Computed values

Pt2Cd2SeTe3 (I4/mmm, tetragonal) by PET-MAD-S 1.6 (machine-learned potential) → atomic volume 24 Å³/atom
VCrB8 (Pmn21, orthorhombic), P = 8 GPa by DFT (r2SCAN) → atomic volume 7 Å³/atom
ZnGa2SnN4 (Pm) by HISS → electron effective mass 0.20 mₑ
platinous sulfide (PtS) (P42/m, tetragonal), [100], [001] shear strain component = +2.25% by sX-LDA → calculated band gap E_g 1.1 eV [lab value: unstrained PtS (tetragonal, B17, P42/mmc): optical gap = 0.8 eV (polycrystal)]
KAlTe2 (Cccm) by hybrid DFT (HSE06) → formation enthalpy -0.9 eV/atom
Cs4IrS4 (C2/m, monoclinic), uniaxial [100] strain of +1.5% by DFT (PBEsol) (remark: not the ground state) → total magnetic moment per atom 0.3 μ_B/atom
La6GdSe8 (Fm-3m) by DFT (PBEsol) → softest optical mode frequency at q = 0 (negative if unstable) 64.59 cm⁻¹
Zr3NiO (Cmcm), -1% biaxial strain in the (001) plane by DFT (PBEsol) → atomic volume 15 Å³/atom
NaBi2S3F (P21/m, monoclinic) by B3PW91 → calculated direct gap E_g,dir 2.926 eV, 50th-percentile optical transition energy 5.138 eV
WIr2Co (P4/mmm, tetragonal) by DFT (PBEsol) → calculated band gap E_g 0.0 eV
iron disilicide (FeSi2) (Cmce, orthorhombic), -1.5% isotropic strain within the (100) plane by TASK → orientationally averaged effective hole mass (harmonic average) 0.906 mₑ [lab value: unstrained FeSi2 (Cmce): hole mass = 0.9 m_e (multi-band fit to Udono's measured conductivity)]
Ba2HfO4 (I4/mmm, tetragonal), -1% isotropic strain within the (110) plane by DFT (PBEsol) → calculated direct gap E_g,dir 3.537 eV